Calculated properties

| Formula | Space group | System | Method | Remark | Result | observed |
|---|---|---|---|---|---|---|
| orthorhombic HfO<sub>2</sub> | Pbcn | -1.5% axial strain in the [001] direction | HSE06 hybrid DFT | doubtful | hole mass (harmonic mean over directions) 2.556 m_e | - |
| hexagonal WSe<sub>2</sub> | P-6m2 | +3% (0001) biaxial strain, out-of-plane dimension fixed | r2SCAN+D3(BJ) | - | hole mass (harmonic mean over directions) 0.784 m_e; energy relative to the unstrained cell 26.29 meV/atom; mean in-plane stress, positive in tension 6.343 GPa | WSe2 (monolayer, P63/mmc): hole mass 0.45 m_e (monolayer, temperature dependence of Shubnikov-de Haas oscillation amplitude) |